Formula	Symmetry	System	expt.	Functional	Compression modulus [GPa]
Na4ClF3	Pm-3m	-	-	PBEsol	37
La₃S₄Y	Pm3̄m, No. 221	-	-	PET-OMAD-S (machine-learned potential)	75
CsCl-type CaPd	Pm3̄m, No. 221	-	-	PBE	56
GaIn₂N₃	I4/mmm, No. 139	-	-	PBEsol	186
ThCr2Si2-type BaCu₂S₂	-	-	-	PBEsol	77
rock-salt RbCl	Fm-3m	at 2 GPa	RbCl (rock salt, Fm-3m) at ambient pressure: bulk modulus 16.3 GPa (298 K, adiabatic, from single-crystal elastic constants, ultrasonic pulse)	PET-OMAD-S (machine-learned potential)	26
CsCl-type IrY	-	-	-	PBEsol	145
C₂HfTa	P4/mmm, No. 123	-	-	PET-OMAD-S (machine-learned potential)	268
BInN2	I-42d	-	-	PET-OMAD-S (machine-learned potential)	222
zinc blende beryllium sulfide	F4̄3m, No. 216	-3% uniaxial deformation along [111]	unstrained BeS (F-43m): bulk modulus 105 GPa	PBEsol	105
N₄Nb₂TaZr	P6̄m2, No. 187	-	-	PET-OMAD-S (machine-learned potential)	281
MoP	P-6m2	at 4 GPa	MoP (WC-type hexagonal, P-6m2): bulk modulus 213 GPa (powder, 300 K, high-pressure synchrotron XRD)	PBEsol	256
CMo₂NTi₂	I4̄m2, No. 119	-	-	MACE-MPA-0 (machine-learned potential)	162
AlBAs2	R3m	-	-	PET-OMAD-S (machine-learned potential)	85
C₂PdRb₂	P3̄m1, No. 164	-	-	PBEsol	35
sodium hexafluoroantimonate	Fm3̄m, No. 225	pressurized to 2.5 GPa	-	PBEsol	40
CuLi₂Sb	P6₃/mmc, No. 194	-	-	PET-OMAD-S (machine-learned potential)	45
antifluorite lithium telluride	Fm3̄m, No. 225	pressurized to 3 GPa	-	PBEsol	39
NRuTa	P4/nmm, No. 129	-	-	PET-OMAD-S (machine-learned potential)	302
Mg3ZnO4	Pm-3m	-	-	PBEsol	168
magnesium antimonide	P3̄m1, No. 164	pressurized to 3 GPa	Mg3Sb2 (P-3m1) at ambient pressure: bulk modulus 36.4 GPa (resonant ultrasound spectroscopy)	PET-OMAD-S (machine-learned potential)	57
HfMoSi	P3m1, No. 156	-	-	r²SCAN	151
tungsten monoboride	P6̄m2, No. 187	-	WB (I41/amd): bulk modulus 381 GPa (powder, radial X-ray diffraction in a diamond anvil cell to 36 GPa)	PBEsol	307
rock salt calcium sulfide	Fm3̄m, No. 225	-	bulk modulus 64 GPa	MACE-MPA-0+D3(BJ) (machine-learned potential)	60